Crystal  Space group  System  lab value  Functional  Remark  Result
LiTaO2F2  P4/nmm  -  -  r²SCAN+rVV10  -  density 6.52 g/cm³; energy above competing phases 68 meV/atom; cohesive energy 6.10 eV/atom
SiPNCl₆  P1, triclinic  -  -  r²SCAN+D4  -  net moment 0.0 μB per atom
ZrMn₂FeIr₄  I4/mmm, tetragonal  -  -  r²SCAN  -  volume 15 Å³ per atom
RbLiSe  P4/nmm, tetragonal  -  -  GGA-PBE  -  density 3.49 g/cm³; energy above competing phases -24 meV/atom; cohesive energy 2.86 eV/atom
K2NaCrF6  Fm-3m  -  -  r²SCAN+rVV10  -  density 3.24 g/cm³; energy above competing phases -49 meV/atom; cohesive energy 4.41 eV/atom
LiBaTaO₄  I4̄, tetragonal  -  -  r²SCAN  -  net moment 0.0 μB per atom
CsZrCl₃  P6₃/mmc, hexagonal  -  -  r²SCAN+rVV10  -  largest atomic moment 0.49 μB; magnetisation 0.00 T; lead of parallel spins over the best other order -2 meV per magnetic atom
vacancy-ordered double perovskite cesium hafnium bromide  -  -  formation enthalpy -1793 kJ/mol (298 K)  r²SCAN+rVV10  -  energy of formation -1.9 eV per atom
NaFeF3  Cmcm  -  -  HSE06  -  computed band gap 3.8 eV
NiMnO₂  R3̄m, rhombohedral  double counting: following, kelvin: 600  -  PBEsol+DMFT at 600 K, paramagnetic  -  gap of the paramagnet by DMFT 3.5 eV; paramagnet's largest lasting local moment along one axis by DMFT 4.8 μB; largest instantaneous local moment along one axis by DMFT 4.84 μB
UAsS  P4/nmm, tetragonal  -  saturation moment per atom 0.39 μB (4.2 K, spontaneous moment from easy-axis magnetisation)  GGA-PBEsol  the magnetic order is undecided  net moment 0.7 μB per atom
K₂FeGeTe₄  C2, monoclinic  -  -  r²SCAN  -  largest atomic moment 3.42 μB; magnetisation 0.16 T; lead of parallel spins over the best other order 0.3 meV per magnetic atom